Compound	Symmetry	System	Method	Average volume per atom [Å³ per atom]	experimental value
gamma-Nb$_5$Si$_3$	-	-	PET-MAD-S 1.6 (machine-learned potential)	16.2	Nb5Si3 (I4/mcm): volume = 16.03 Å³/atom (diffraction)
KSrLaWO$_6$	F$\bar{4}$3m, cubic	-	GGA-PBE	15.9	-
Au$_2$PCl	R3m, rhombohedral	-	PBEsol+D4	21.0	-
GeSi$_3$C$_6$	Cm, monoclinic	+1% biaxial strain in the (001) plane	GGA-PBE	10.0	-
Ir$_2$Co$_5$Ni	C2/m, monoclinic	+1.6% uniaxial strain along [100]	GGA-PBEsol	11.6	-
Fe2PtNi	Pmmm	+0.8% biaxial strain in the (010) plane	GGA-PBEsol	12.2	-
Ga$_4$As$_3$Bi	Pmm2, orthorhombic	at 4 GPa	GGA-PBEsol	23.3	-
lonsdaleite Ge	-	-	PET-OMat-S (machine-learned potential)	24.0	Ge (Fd-3m): volume = 22.63 Å³/atom (diffraction)
KCdI$_3$	Pm$\bar{3}$m, cubic	-	GGA-PBEsol	40.4	-
Ba$_2$SnPbO$_6$	P4/mmm, tetragonal	-	GGA-PBE	15.5	-
InSc$_5$Al$_2$N$_8$	I$\bar{4}$m2, tetragonal	-	PET-OMat-S (machine-learned potential)	13.7	-
Cs$_2$PtI$_6$	Fm$\bar{3}$m, cubic	+2.4% biaxial strain in the (111) plane	DFT-LDA	38.4	unstrained Cs2PtI6 (Fm-3m): volume = 40.73 Å³/atom (diffraction)
Nb$_4$WC$_5$	R$\bar{3}$m, rhombohedral	-	MACE-MPA-0 (machine-learned potential)	11.2	-
AgInAsCl	R3m, rhombohedral	-	MACE-MPA-0 (machine-learned potential)	28.9	-
GeSnO$_2$	P4/nmm, tetragonal	-	DFT-LDA	14.9	-
Sc$_2$YN$_3$	P$\bar{3}$m1, trigonal	-	SevenNet-0 (machine-learned potential)	12.6	-